In the lab, MnFeP (Pnma) shows an ordered moment of 2.6 μB (for Mn). When orthorhombic MnFeP in Pnma is calculated with DFT-PBE, the maximum on-site magnetic moment is 2.44 μB, the μ_0M is 0.83 T, the absolute spin polarisation at the Fermi level is 2 % and the lowest energy among non-FM spin configurations, referenced to FM is 16 meV per magnetic atom.

We ran DFT-r2SCAN on Mn6 Sc1 Si6 in P6/mmm and found that its maximum on-site magnetic moment is 2.20 μB, its μ_0M is 0.00 T, its absolute spin polarisation at the Fermi level is 0.0 % and its lowest energy among non-FM spin configurations, referenced to FM is -11 meV per magnetic atom.